Calculated properties

| Crystal | Space group | Case | Theory | Remark | Result | experiment |
|---|---|---|---|---|---|---|
| Cd2SeTe | R3m | - | DFT-LDA | - | min. optical phonon freq. at Γ (imag. as negative) 30.17 1/cm | - |
| GeSi2N4 | Imma | - | PBE0 | - | computed E_gap 3.99 eV | - |
| GaBCO | - | 2D sheet | AM05 | doubtful | conduction band minimum below the vacuum level 4.59 eV | - |
| hexagonal GeSb4Te7 | P-3m1 | - | DFT (PBEsol) | doubtful: it includes the strain energy of another functional's geometry | formation energy from the elements -0.13 eV/atom | formation enthalpy = -135.32 kJ/mol (layered tetradymite-like, 298 K, silver-saturated, extrapolated from 455-505 K, EMF of galvanic cells) |
| Ge2BiSb3S8 | C222 | - | r2SCAN meta-GGA | - | cell volume per atom 23.4 Å3/atom | - |
| SnGeSi4N8 | Pm | +2.4% [100] uniaxial strain, lateral dimensions fixed | PET-OMAD-S (machine-learned potential) | - | E_strained − E_unstrained 4.965 meV per atom; axial stress under uniaxial loading (tensile positive) 5.694 GPa | - |
| B3 AlP | - | - | B3LYP | - | computed smallest valence-to-conduction band gap at the same k-point 4.479 eV | smallest direct gap = 3.6 eV (cubic, 4.2 K, at Γ point) |
| Li2SrTa2S7 | I4/mmm | pressure: 2 GPa | DFT (PBE) | - | relative volume change -5.243 % | - |
| HgZn2S2Se | P3m1 | - | DFT-LDA | - | harmonic mean of the directional hole effective masses 0.168 m_0; G_Hill 25.94 GPa; polycrystalline Young's modulus (Hill) 69.54 GPa; C11 110.1 GPa; C12 52.26 GPa | - |
| α-cristobalite SiO2 | - | -0.5% strain applied along the [001] axis | DFT (PBE) | - | unit cell dimension a 5.091 Å; lattice parameter c 7.075 Å; crystallographic density D_x 2.176 g cm⁻³; mean distance to the closest neighbouring atom 1.625 Å; shortest bond length from O to its first coordination sphere 1.625 Å; maximum first-shell bond length around oxygen 1.625 Å | unstrained SiO2 (cristobalite, tetragonal, P41212): density = 2.3 g/cm³; unstrained SiO2 (α cristobalite, P41212): a = 4.97, c = 6.92 Å |
| Hf2NbMoC4 | R3m | - | optB88-vdW | - | cell volume per atom 11.6 Å3/atom | - |
| Mg2AsBr | R3m | - | PBE+D3(BJ) | - | bulk modulus K 30 GPa | - |
| AsTe | Fm-3m | - | DFT-LDA | doubtful | density of states within about 0.2 eV of the Fermi energy 0.529 states/eV per atom; average v_F 14.88 10⁵ m/s | - |
| ZnO | - | 2D sheet | r2SCAN meta-GGA | - | E_vac − E_VBM 4.42 eV | - |
| ZrO2 | Pca21 | +2.25% uniaxial strain along [001] | DFT (PBE) | - | unit cell dimension a 5.304 Å; lattice parameter b 5.066 Å; lattice parameter c 5.244 Å; crystallographic density D_x 5.808 g cm⁻³; mean distance to the closest neighbouring atom 2.077 Å; shortest bond length from Zr to its first coordination sphere 2.043 Å | ZrO2 (Pca21): a = 5.26, b = 5.068, c = 5.077 Å (diffraction, on the paper's own axes); unstrained ZrO2 (phase not stated): density = 5.82 g/cm³ (300 K) |
| GeSi7C8 | R3m | - | DFT (PBE) | - | harmonic mean of the directional hole effective masses 0.615 m_0 | - |
| HfZrGe2O8 | I-4 | +2% biaxial strain in the (100) plane, other dimensions held | DFT (PBE) | - | E_strained − E_unstrained 11.85 meV per atom; mean in-plane stress (negative in compression) 8.566 GPa | - |
| Fe3Co2Ni | P-3m1 | - | MACE-MPA-0 (machine-learned potential) | - | bulk modulus K 191 GPa | - |
| orthorhombic NaBF4 | - | biaxially strained by +2% in the (001) plane, cell otherwise fixed | DFT (PBE) | - | mean distance to the closest neighbouring atom 1.572 Å; shortest bond length from B to its first coordination sphere 1.416 Å; maximum first-shell bond length around boron 1.423 Å | - |
| Pd3Fe | R-3m | using the Ni3Fe cell parameters | optB86b-vdW | - | total magnetic moment per atom 0.72 Bohr magnetons per atom | unstrained Pd3Fe (phase not stated): saturation moment per atom = 1.09 μB (atomically ordered, extrapolated to 0 K and infinite field, magnetic induction) |
| H | I4/mmm | - | GW (G₀W₀@PBE) | - | computed E_gap 14.73 eV | H2 (solid, P63/mmc): optical gap = 11.1 eV (solid hydrogen, absorption edge, approximate) |
| AgNi2Sb | R-3m | pressure: 4.5 GPa | LAK | - | density of states within about 0.2 eV of the Fermi energy 0.456 states/eV per atom | - |
| bcc Pd | - | - | LDA (VWN) | - | computed E_gap 0.00 eV | Pd (Fm-3m): band gap = 0 eV (a metal, no gap) |
| 4H-SiC | P63mc | +2.4% biaxial strain in the (0001) plane, other dimensions held | DFT (PBE) | without LO-TO splitting | maximum zone-center phonon frequency (no LO-TO splitting) 867 1/cm | unstrained SiC (3C (zinc blende), F-43m): highest zone-centre phonon = 797.5 cm⁻¹ (292 K, FTIR reflectance) |